Calculated properties

Compound	Space group	System	Functional	Remark	Result	observed
SnO2	P3221	(0001) surface, 6.3 Å film	DFT (PBE)	-	electron affinity χ 6.28 eV	SnO2 (P42/mnm): electron affinity 4.8 eV
FeB-type YNi(010) slab	-	8.1 Å film	DFT (PBE)	-	work function φ 2.68 eV	-
cadmium zinc sulfide (CdZn₅S₆)	P3m1, trigonal	neutral missing Zn atom (site 1 of 5), 36-atom cell, from the pure elements	DFT (LDA)	doubtful: it includes the strain energy of another functional's geometry	formation energy E_f 4.22 eV	-
TiVO4	Pmn21	-	PBEsol+U	-	maximum site-projected spin moment 0.974 μB	-
CrMo3C2N2	P-6m2	(11-20) surface, 4.2 Å film	DFT (r2SCAN)	doubtful	work function φ 4.05 eV	-
intermetallic Ru₂PtNi	P4mm, tetragonal	-	DFT (PBE)	-	elastic stiffness c13 186.8 GPa; elastic stiffness c33 359.9 GPa; elastic stiffness c44 152.2 GPa; polycrystalline Poisson's ratio ν (Hill average) 0.273; speed of sound (longitudinal, polycrystalline) 5.617 km/s; polycrystalline transverse sound velocity 3.140 km/s	-
ordered Li₂S₀.₅Se₀.₅(11-20) slab	R-3m, rhombohedral	4.2 Å film	DFT (LDA)	-	electron affinity χ 2.25 eV	-
intermetallic TiCu(11-20) slab	P-6m2, hexagonal	7.9 Å film	DFT (PBEsol)	-	surface energy 1.75 J/m^2	-
TaSi₂C₃(11-20) slab	P3m1, trigonal	9.5 Å film	DFT (PBEsol)	-	N(E) within ~0.2 eV of E_F 0.188 states/eV per atom	-
rhombohedral CuScO₂	-	neutral missing Cu atom, 28-atom cell	DFT (PBEsol)	-	mean outward relaxation of the nearest neighbours around the defect 0.029 Å; maximum displacement of a host atom from its unrelaxed position 0.154 Å	-
calcium magnesium germanide (CaMgGe)	F-43m, cubic	(110) facet, 4.8 Å film	WC	doubtful: it includes the strain energy of another functional's geometry	surface energy 0.78 J/m^2	-
intermetallic Nb₂W₂Mo	Cm, monoclinic	Zr substituting for Nb (8-fold site), 16.7% Zr	DFT (r2SCAN)	-	N(E) within ~0.4 eV of E_F 0.634 states/eV per atom	-
ordered Sn₀.₅Ge₀.₅O₂	P2/c, monoclinic	neutral missing O atom (next to 1 Ge and 2 Sn), 24-atom cell	DFT (r2SCAN)	-	calculated maximum bandgap in the neighbourhood of the Fermi energy 1.858 eV; calculated HOMO-LUMO gap 1.858 eV	-
ordered In₀.₆Ga₀.₄P(100) slab	I-4m2, tetragonal	8.2 Å film	PBE+D3	doubtful: it includes the strain energy of another functional's geometry	surface energy 0.78 J/m^2	-
ordered Sn₀.₁₂₅Ge₀.₁₂₅Si₀.₇₅	P-42m, tetragonal	neutral antisite Si on the Ge sublattice, 32-atom cell, from the pure elements	DFT (LDA)	doubtful: it includes the strain energy of another functional's geometry	formation energy E_f 0.04 eV	-
ordered MgS₀.₅Se₀.₅	I-4m2, tetragonal	neutral missing S atom, 32-atom cell, from the pure elements	DFT (LDA)	doubtful: it includes the strain energy of another functional's geometry	formation energy E_f 4.41 eV	-
molybdenum sulfide (MoS₂)	-	2D slab	rSCAN	-	electron affinity χ 4.18 eV	-
magnesium zinc oxide (MgZn₂O₃)	P3m1, trigonal	-	HSE06@PBE	-	calculated bandgap energy 3.16 eV	MgZn2O3 (alloy, P63mc): band gap 3.99 eV (film, optical transmission)
rocksalt PbSe(110) slab	Fm-3m, cubic	8.7 Å film	DFT (PBE)	-	ionization potential (IP) 4.66 eV	-
gallium aluminum nitride (GaAl₂N₃)	Cm, monoclinic	Hg substituting for Al (site 4 of 4), 1 in 12	SCAN	-	net spin magnetic moment per cell 1 μB; maximum site-projected spin moment 0.297 μB	-
intermetallic Mn₂Fe₂Co	C2/m, monoclinic	-	MEAM (force field)	-	Hill-averaged shear modulus G_H 58.23 GPa; E_VRH 156.6 GPa; polycrystalline Poisson's ratio ν (Hill average) 0.345; speed of sound (longitudinal, polycrystalline) 5.571 km/s; polycrystalline transverse sound velocity 2.712 km/s; Debye temperature from elastic constants 398.8 K	-
barium germanide (BaGe₅)	Imma, orthorhombic	As substituting for Ge (site 1 of 3), 5% As	vdW-DF-cx	-	N(E) within ~0.4 eV of E_F 0.296 states/eV per atom	-
Al6P5As	P3m1	-	MS2	-	calculated maximum bandgap in the neighbourhood of the Fermi energy 1.635 eV; calculated HOMO-LUMO gap 1.635 eV	-
majindeite (Mg₂Mo₃O₈)	-	-	RPBE	doubtful: the cell's symmetry or starting geometry may have kept it from a lower structure	N(E) within ~0.4 eV of E_F 0.069 states/eV per atom	-